First-principles data

Compound	Space group	Case	Method	Theoretical band gap [eV]	expt.
GeSb2Te4	#160	nanosheet, 1 layer	DFT-r2SCAN	0.53	-
Co2CdSi	#123	(110) facet, 7.9 Å film	DFT-PBE	0.00	-
ZrTiO4	#31	(100) facet, 7.8 Å film	HSE06+D3(BJ)	5.52	bulk ZrTiO4 (alloy, Pbcn): band gap = 3.65 eV (diffuse reflectance at room temperature)
BaHg	Pm-3m	(110) surface, 17.3 Å film	DFT (LDA)	0.00	bulk BaHg (CsCl type, Pm-3m): band gap = 0 eV (a metal, no gap)
Li2CdSiGe2	#160	-	DFT-PBE	0.00	-
NaBS2	P21/c	(110) surface, 8.5 Å film	DFT-HSE06	3.13	-
CaGa2As2	R-3m	-	rev-vdW-DF2	0.00	-
Cd5S2Se2Te	I-4m2	(100) surface, 4.3 Å film	DFT-PBEsol	1.58	-